compound & space group & system & method & remark & result & experiment \\
\hline
beta-germanium nitride & P6₃/m, #176 & (0001) slab, 7.8 Å film & PBE & - & CBM depth below vacuum 5.31 eV & - \\
L11 NiCu & - & - & MEAM (force field) & - & average volume per atom 11.3 Å³ per atom & - \\
graphite (C) & P63/mmc & sheet, 5 layers & MS2 & - & electron work function 4.10 eV & C (graphene monolayer, P63/mmc): work function 4.65 eV (monolayer, ultraviolet photoemission spectroscopy) \\
In₂GaP₃ & I-4m2, #119 & (100) slab, 8.1 Å film & PET-OMat-S+D3(BJ) (machine-learned potential) & - & γ_surf 0.84 J/m² & - \\
SrHBr (strontium hydride bromide) & P4/nmm, #129 & (100) slab, 12.5 Å film & PW91 & - & VBM depth below vacuum 5.24 eV & - \\
CuO (cupric oxide) & P4₂/mmc, #131 & F_O, 1 in 16 & r2SCAN & - & substitution energy -0.57 eV & - \\
PbS (lead sulfide) & - & (001) film, about 12 Å thick, with Sn for the outermost Pb & rev-vdW-DF2 & - & VBM depth below vacuum 4.71 eV & - \\
Li2Zn & R3m & (11-20) surface, 7.1 Å film & PBE & - & D(E) averaged from about 0.2 eV below to about 0.2 eV above EF 0.392 states/eV per atom & - \\
Al4GeO8 & C2/m & (001) surface, 22.7 Å film & PBEsol & - & VBM depth below vacuum 6.66 eV & - \\
CoNi3Si8 & Cmmm & - & WC & - & D(E) averaged from about 0.4 eV below to about 0.4 eV above EF 0.204 states/eV per atom & - \\
HgZnO₂ & P3m1, #156 & P_O (4-fold site), 1 in 18 & PBEsol & - & substitution energy 2.88 eV & - \\
rock-salt lanthanum antimonide & - & Ca_La, 1 in 16 & MACE-MPA-0 (machine-learned potential) & - & substitution energy 1.07 eV & - \\
Rh₃Al & P6₃/mmc, #194 & (0001) slab, 4.3 Å film & BLYP & doubtful: it includes the strain energy of another functional's geometry & γ_surf 1.23 J/m² & - \\
VIr3 & Pm-3m & - & PET-MAD-S 1.6 (machine-learned potential) & - & ΔHf -0.52 eV per atom & - \\
LiAg3 & P63/mmc & Cu substituting for Li, 25% Cu & AM05 & doubtful & D(E) averaged from about 0.4 eV below to about 0.4 eV above EF 0.288 states/eV per atom & - \\
HfZrSe₂Te₂ & C2/m, #12 & sheet, 1 layer & PET-MAD-S 1.6 (machine-learned potential) & doubtful: it includes the strain energy of another functional's geometry & ΔHf -1.27 eV per atom & - \\
SnGeO4 & P2/c & (001) surface, 5.1 Å film & PBE & - & CBM depth below vacuum 5.83 eV & - \\
InGa₂As₃ & Imm2, #44 & (100) slab, 8.2 Å film & r²SCAN+D3(BJ)-ATM & - & VBM depth below vacuum 5.17 eV & - \\
HfZrSe₄ & C2/m, #12 & sheet, 1 layer & r²SCAN+D3(BJ) & - & computed minimum direct band gap 0.882 eV & - \\
BaSrZrTiO₆ & P4₂/m, #84 & Hf_Zr, 1 in 4 & B3LYP & - & computed max. energy gap near EF 4.369 eV; computed energy separation between the highest filled and lowest empty states 4.369 eV & - \\
Ru₄AlGe₃ & Im-3m, #229 & - & PBE & - & volumetric mass density 9.777 g/cm3; average nearest-neighbor distance 2.616 angstrom; unit-cell parameter a 6.041 angstrom; mean interatomic distance between germanium and its 8 nearest neighbouring atoms 2.616 angstrom; mean interatomic distance between aluminum and its 8 nearest neighbouring atoms 2.616 angstrom & - \\
SrMgScCd & - & (110) film, about 8 Å thick, with Ca for the outermost Sr & LDA & - & electron work function 3.47 eV & - \\
TiSe₂ (titanium diselenide) & - & sheet & GFN1-xTB (tight binding) & - & D(E) averaged from about 0.4 eV below to about 0.4 eV above EF 0.929 states/eV per atom & - \\
Nb2AsP & Cm & (010) surface, 8.5 Å film & PBE & - & electron work function 4.45 eV & - \\
TaWMo₂Si₈ & Pmmm, #47 & In_Si (next to 4 Mo, 5 Si and 1 Ta), 6.25% In & r2SCAN & - & unit-cell parameter a 3.230 angstrom; b 6.526 angstrom; lattice parameter c 8.008 angstrom; average distance from the dopant site to its 10 nearest neighbors 2.729 angstrom; atomic volume change ΔΩ/Ω0 2.920 % & - \\
HfZrCN & Pmn2₁, #31 & (100) slab, 9.7 Å film & PBE & - & average nearest-neighbor distance 2.187 angstrom; film thickness (nucleus to nucleus) 8.011 angstrom; minimum distance between any two atoms 2.059 angstrom & - \\
CdZnAs₂S₆ & C2, #5 & - & PET-OMat-S+D3(BJ) (machine-learned potential) & - & B0 31 GPa & - \\
chalcopyrite Ga₂PAs & - & (110) slab, 9.8 Å film & PBEsol & - & CBM depth below vacuum 4.36 eV & - \\
BiSbTe₃ & R-3m, #166 & - & PET-OMat-S+D3(BJ) (machine-learned potential) & - & ΔHf -0.17 eV per atom & - \\
wurtzite MgTe & P63mc & (10-10) surface, 4.0 Å film & WC & - & CBM depth below vacuum 2.98 eV & - \\
W2Se3Te & C2/m & sheet, 1 layer & rev-vdW-DF2 & - & average nearest-neighbor distance 2.574 angstrom; separation of the outermost nuclei along the surface normal 3.582 angstrom; unit-cell parameter a 3.358 angstrom; b 5.803 angstrom & - \\
MoRe3S4Te4 & R3m & Sb substituting for Te (next to 3 Re), 1 in 8 & PBE & doubtful: the average over energy may be far from the value at the Fermi level itself, and can even change the other way & D(E) averaged from about 0.4 eV below to about 0.4 eV above EF 0.269 states/eV per atom & - \\